First-principles data

In experiments on Li2AuGe (F-43m), the volume is 14.68 Å³/atom (diffraction). At the PET-MAD-S 1.6 (machine-learned potential) level, Li2AuGe (space group F-43m, No. 216) shows a V/N of 14.7 Å³ per atom. According to PBEsol, CaZrPd6B (space group P4mm, No. 99) has a V/N of 15.4 Å³ per atom. Experiment gives unstrained Rb2CaH4 (I4/mmm) a volume of 21.57 Å³/atom (diffraction). According to WC, Rb2CaH4 (space group I4/mmm, No. 139) (-1% biaxial strain in the (110) plane) has a V/N of 20.3 Å³ per atom. In the lab, YP (Fm-3m) shows a volume of 22.69 Å³/atom (diffraction). At the LDA level, rocksalt YP (space group Fm-3m, No. 225) shows a V/N of 21.4 Å³ per atom. At the LDA level, ordered SnS1.25Se0.75 (space group Cm, No. 8) (-3% biaxial strain in the (100) plane) shows a V/N of 22.7 Å³ per atom. Experiment gives SiC (24-layer polytype, R3m) a volume of 10.37 Å³/atom (diffraction). At the WC level, SiC (space group P63/mmc, No. 194) shows a V/N of 8.5 Å³ per atom. In the lab, NaNbS2 (P63/mmc) shows a volume of 17.81 Å³/atom (diffraction). According to PET-MAD-S 1.6 (machine-learned potential), NaNbS2 (space group P63/mmc, No. 194) has a V/N of 17.9 Å³ per atom. According to PBE, ordered InSe0.5S0.5 (space group Pmn21, No. 31) has a V/N of 27.6 Å³ per atom. According to PBE, Zr6Co6Ni17 (space group Fm-3m) has a V/N of 13.0 Å³ per atom. At the PBEsol level, SrZrPd2Bi2 (space group R3m, No. 160) (+1% uniaxial strain along [1-100]) shows a V/N of 24.9 Å³ per atom. At the PBE level, Ba2TiTaO6 (space group P4/mmm, No. 123) shows a V/N of 13.7 Å³ per atom. According to LDA, HgSiSb2 (space group R3m, No. 160) (at 3 GPa) has a V/N of 28.5 Å³ per atom.